DFT results

At the r²SCAN level, BiZr₄Te₃ in Pmmn shows a cell volume per atom of 27 Å^3/atom.
At the r²SCAN level, Mg4NiPb in P4/nbm shows a cell volume per atom of 21 Å^3/atom.
According to rev-vdW-DF2, GaS in R3̄m has a cell volume per atom of 22 Å^3/atom. In experiments on GaS (P63/mmc), the volume is 21.57 Å³/atom (diffraction).
According to HSE, Sr₄V₄O₁₁ in Pm has a cell volume per atom of 12 Å^3/atom.
According to r²SCAN, Nb₅₄S in P4/mmm (ISPIN = 1) has a cell volume per atom of 18 Å^3/atom.
According to r2SCAN+U, CuAl₂O₄ in I4₁/amd has a cell volume per atom of 9 Å^3/atom. Experimentally, CuAl2O4 (Fd-3m) has a volume of 9.40 Å³/atom (diffraction).
At the r²SCAN level, cubic perovskite BaZrO₃ shows a cell volume per atom of 15 Å^3/atom. In the lab, it shows a volume of 14.73 Å³/atom (diffraction).
According to GGA-PBEsol, La₃Ir₂B₂N₃ in I4/mmm has a cell volume per atom of 15 Å^3/atom.
According to r²SCAN, Ca2Au4Zn3 in Cmce has a cell volume per atom of 19 Å^3/atom.
According to r²SCAN, SrCuGe3 in Cmmm has a cell volume per atom of 20 Å^3/atom.
According to r²SCAN, Mn₃Pt₁₂In in Im3̄m has a cell volume per atom of 15 Å^3/atom.
At the r2SCAN+rVV10 level, CuAl3P2Se2 in P-4m2 shows a cell volume per atom of 21 Å^3/atom.
According to r²SCAN, Pd₈As₂Te in C2/m has a cell volume per atom of 16 Å^3/atom.
According to r²SCAN, theta-Ni₂Si has a cell volume per atom of 11 Å^3/atom. Measurements on it find a volume of 10.51 Å³/atom (diffraction).
According to HSE06+D3, Ag₂HgGeTe₃S in Cm has a cell volume per atom of 28 Å^3/atom.
According to r²SCAN, BaBAsO5 in P3121 has a cell volume per atom of 14 Å^3/atom. Experimentally, BaBAsO5 (P31) has a volume of 13.54 Å³/atom (diffraction).
According to r2SCAN+rVV10, MgBeSn₂As₄ in I4̄ has a cell volume per atom of 25 Å^3/atom.
At the r²SCAN level, Zr2GeTe in R3m shows a cell volume per atom of 23 Å^3/atom.
According to r²SCAN, HfZr₂N₄ in Pnma has a cell volume per atom of 12 Å^3/atom.
At the r2SCAN+rVV10 level, Mg₂Al₂Po₅ in P3̄m1 shows a cell volume per atom of 33 Å^3/atom.
At the r²SCAN level, SrRhBi in P2₁/c shows a cell volume per atom of 28 Å^3/atom.
According to r²SCAN, HfMn₃Pd₁₂ in P4/mmm has a cell volume per atom of 15 Å^3/atom.
According to HSE, GaAlAsP in R3m has a cell volume per atom of 22 Å^3/atom.
According to r²SCAN, Pr₃TmO₆ in R3̄ has a cell volume per atom of 17 Å^3/atom.